Calculated properties

PET-OMat-S (machine-learned potential) gives Cu₂HgSnS₂Se₂ (Ama2) a transverse sound velocity v_t of the polycrystalline aggregate of 1.874 km s⁻¹ and a Debye temperature from elastic wave velocities of 218.2 K.
PBEsol+DMFT gives Mn8Al (I4/mmm) a largest long-lived d-shell local moment in the paramagnetic state of 1.380 Bohr magnetons, a max. instantaneous d moment of 2.366 Bohr magnetons and a mass enhancement factor of 2.431.
r²SCAN predicts that strontium zirconium lead oxide (Sr₂ZrPbO₆) (P2₁/c) has a volume of 14.3 Å^3/atom.
HSE predicts that YTeF (P6₃/mmc) has a lattice parameter a of 4.157 Å, a c-axis lattice parameter of 19.63 Å, a ρ_calc of 5.325 g/cm^3, a mean nearest-neighbour (NN) spacing of 2.708 Å, a minimum first-shell distance around Y of 2.400 Å and a distance from Y to its farthest first-shell neighbor of 3.015 Å.
In experiments on C20H20F6O4PS12 (P-1), the volume is 12.20 Å³/atom (293 K, diffraction). r2SCAN+D4 gives C20H20F6O4PS12 (P-1) a volume of 11.8 Å^3/atom.
DD-r2SCANH+SOC gives C₅H₃ClN₂O₂ (P1) (at 4 GPa) a computed E_g (direct) of 4.782 eV and a median optical transition energy of 10.57 eV.
TASK predicts that Ga5NPAs3 (Imm2) has a conduction-band effective mass of 0.10 m0.
LDA (VWN) gives Y2SSe2 (R3m) a computed E_g (direct) of 2.430 eV.
BEEF-vdW predicts that PdNi2InSb (P3m1) has a volume of 17.2 Å^3/atom.
In the lab, NiTe (P63/mmc) shows a volume of 18.45 Å³/atom (diffraction). r2SCAN+SOC gives nickel(II) telluride (NiTe) (I4/m) a volume of 20.0 Å^3/atom.
TASK gives magnesium beryllium cadmium telluride (Mg₂BeCd₃Te₆) (P3m1) (-1.5% biaxial strain in the (0001) plane, other dimensions held) a computed bandgap energy of 2.46 eV.
Experiment gives CO2 (alpha-CO2 (cubic), Pa-3) a highest zone-centre phonon of 2344 cm⁻¹ (film, 65 K, infrared transmission spectroscopy). PET-OMAD-S+D3(BJ) (machine-learned potential) predicts that carbon dioxide (CO₂) (P4₂/mnm) (at 0.5 GPa) (remark: without LO-TO splitting) has a highest Γ-point phonon frequency of 2344 cm⁻¹.
HSE predicts that MgBe2Zn3Te6 (P3m1) (remark: doubtful) has a conduction-band effective mass of 0.39 m0.
GGA-PBEsol predicts that hafnium manganese iridium germanide (HfMnIrGe) (F-43m) has a volume of 14.4 Å^3/atom.
Experimentally, AgNbO3 (Pbcm) has a volume of 12.15 Å³/atom (292 K, diffraction). GGA-PBEsol predicts that silver niobate (AgNbO₃) (C2/m) has a volume of 14.3 Å^3/atom.
r²SCAN predicts that Sc₂NO (R-3m) has a volume of 11.3 Å^3/atom.
GGA-PBEsol predicts that iron cobalt silicide (FeCo₃Si₂) (Cm) (Cm order with 53% unlike pairs) has a volume of 10.4 Å^3/atom.
DD-r2SCANH gives yttrium bismuth oxide (YBiO₄) (I4₁/amd) a computed E_g (direct) of 2.845 eV.
GGA-PBEsol gives Sc₂SbS (R-3m) a stiffness matrix element C13 of 69.14 GPa, a stiffness matrix element C33 of 142.0 GPa, a stiffness matrix element C44 of 72.28 GPa, an isotropic Poisson ratio (VRH) of 0.259, an aggregate compressional wave velocity V_P of 5.588 km s⁻¹ and a transverse sound velocity v_t of the polycrystalline aggregate of 3.188 km s⁻¹.
SG4 gives intermetallic Y₂Ir₆Al (C2/m) an electronic DOS in a window of about ±0.2 eV centered on the Fermi energy of 0.716 states/eV per atom.
r²SCAN predicts that intermetallic MnPt₂Ni₃ (Pmmm) (at 8 GPa) has an electronic DOS in a window of about ±0.2 eV centered on the Fermi energy of 0.785 states/eV per atom, a spin polarisation of the electronic states near the Fermi level of -39.28 % and a maximum atom-resolved spin moment of 3.570 Bohr magnetons.
r²SCAN predicts that cerium silver gold germanide (Ce₂AgAuGe₂) (P3m1) has an electronic DOS in a window of about ±0.2 eV centered on the Fermi energy of 0.321 states/eV per atom, a spin polarisation of the electronic states near the Fermi level of 76.61 % and a maximum atom-resolved spin moment of 0.982 Bohr magnetons.
WC gives Ruddlesden-Popper Ba₂ZrO₄ (+2% uniaxial strain along [001]) a median optical transition energy of 7.909 eV.
HSE predicts that LiCaLuF6 (P3) has a computed bandgap energy of 10.26 eV.